DFT results

Crystal & Symmetry & System & measured & Functional & Remark & Result \\
\hline
monoclinic ordered WS$_{0.5}$Se$_{1.5}$ & #10 & freestanding sheet, 1 layer & - & HSE06@PBE & - & calculated band gap 2.18 eV \\
In2GaSb3 & Imm2 & (010) surface, 13.5 Å film & - & DFT (LDA) & doubtful: it includes the strain energy of another functional's geometry & surface energy γ 0.55 J/m^2 \\
orthorhombic Ni$_{2}$GaBi & #31 & (100)-oriented surface, 8.1 Å film & - & vdW-DF-C09 & - & near-Fermi-level density of states (DOS, window half-width ≈ 0.2 eV) 0.688 states/eV per atom \\
tetragonal Th$_{2}$Al & #140 & - & - & DFT (PBEsol) & - & average volume per atom 27.0 Å3/atom \\
fergusonite LaNbO$_{4}$ & - & substitutional Y impurity at the La site, 1 in 4 & - & DFT (PBE) & - & a-axis lattice constant 7.588 Å; lattice parameter b 11.55 Å; lattice parameter c 5.369 Å; mean distance between the dopant and its 8 nearest neighbours 2.417 Å; ΔV$_{atom}$/V$_{atom}$ -3.228 % \\
orthorhombic ordered Si$_{0.5}$Ge$_{0.5}$O$_{2}$ & #65 & (100)-oriented surface, 9.2 Å film & - & DFT (PBEsol) & doubtful: it includes the strain energy of another functional's geometry & surface energy γ 1.37 J/m^2 \\
Al2Cu & - & (100) film, about 13 Å thick, with Ru for the outermost Cu & - & DFT (LDA) & - & magnetic moment 0.00 μB per atom \\
K3Cl2Br & P-6m2 & neutral K vacancy (next to 3 Br and 3 Cl), 24-atom cell & - & PW91 & - & total spin magnetic moment of the cell 0.996 Bohr magnetons; maximum local spin moment 0.157 Bohr magnetons \\
orthorhombic Al$_{2}$SiO$_{5}$ & #63 & neutral Al-on-Si antisite defect, 48-atom cell & - & DFT (PBEsol) & doubtful: the moment doesn't fit the electron count, so bands are partly filled on this k-mesh & total spin magnetic moment of the cell 0.791 Bohr magnetons; maximum local spin moment 0.155 Bohr magnetons \\
orthorhombic Si$_{2}$C & #20 & (010)-oriented surface, 7.3 Å film & - & DFT (r2SCAN) & doubtful: the cells may differ in a second way, such as a distortion that only some of them made, so their differences needn't come from the stated change & electron work function 4.60 eV \\
cubic ScTaRu$_{2}$ & #225 & - & - & DFT (LDA) & doubtful: it includes the strain energy of another functional's geometry & enthalpy of formation -0.63 eV per atom \\
2H epsilon-GaSe & - & - & band gap 2.0 eV (300 K) & HSE06@PBE & - & calculated band gap 1.50 eV \\
orthorhombic Cs$_{2}$NF & #44 & (100)-oriented surface, 7.4 Å film & - & DFT (r2SCAN) & doubtful: it includes the strain energy of another functional's geometry & surface energy γ -0.12 J/m^2 \\
orthorhombic ordered Hf$_{0.25}$Ti$_{0.75}$O$_{2}$ & #71 & substitutional Nb impurity at the Ti site (site 2 of 2), 16.7% Nb & - & mBJ & doubtful: the moment doesn't fit the electron count, so bands are partly filled on this k-mesh & total spin magnetic moment of the cell 0.601 Bohr magnetons; maximum local spin moment 0.242 Bohr magnetons \\
trigonal KTlTiF$_{6}$ & #156 & - & - & PET-MAD-S 1.6 (machine-learned potential) & - & average volume per atom 15.3 Å3/atom \\
cubic ordered InSb$_{0.75}$As$_{0.25}$ & #215 & neutral As vacancy, 32-atom cell & - & DFT (PBE) & doubtful & total spin magnetic moment of the cell 0.495 Bohr magnetons; maximum local spin moment 0.028 Bohr magnetons \\
trigonal Hf$_{4}$ZrNbN$_{6}$ & #156 & neutral Hf vacancy (site 4 of 4), 36-atom cell & - & DFT (r2SCAN) & - & mean outward displacement of first-shell atoms from the defect site 0.116 Å; greatest distance moved by any host atom 0.240 Å \\
rhombohedral ordered GeTe$_{0.25}$Se$_{0.75}$ & #160 & - & - & SCAN & - & electron effective mass m* 0.27 m_0 \\
trigonal TiWC & #156 & substitutional Hf impurity at the Ti site, 1 in 9 & - & DFT (r2SCAN) & - & substitution energy E$_{sub}$ 0.28 eV \\
monoclinic ordered PtGe$_{0.375}$Si$_{0.625}$ & #8 & neutral Ge-on-Pt antisite defect (site 5 of 6), 32-atom cell, from the pure elements & - & DFT (PBEsol) & - & formation energy E$_{f}$ 2.97 eV \\
corundum-type Ga$_{2}$O$_{3}$ & - & (0001)-oriented surface, 6.7 Å film & bulk Ga2O3 (α, corundum, R-3c): band gap 5.1 eV & DFT (PBEsol) & - & calculated band gap 3.11 eV \\
cubic ZrNF & #216 & (110)-oriented surface, 3.6 Å film & - & DFT (PBEsol) & - & electron affinity 2.14 eV \\
monoclinic HfZrSe$_{3}$S$_{3}$ & #6 & substitutional As impurity at the S site (site 3 of 3), 1 in 12 & - & PBE+D3(BJ) & doubtful & substitution energy E$_{sub}$ 2.37 eV \\
hexagonal HfTe$_{2}$ & #186 & freestanding sheet, 1 layer & - & vdW-DF-C09 & - & calculated band gap 0.00 eV \\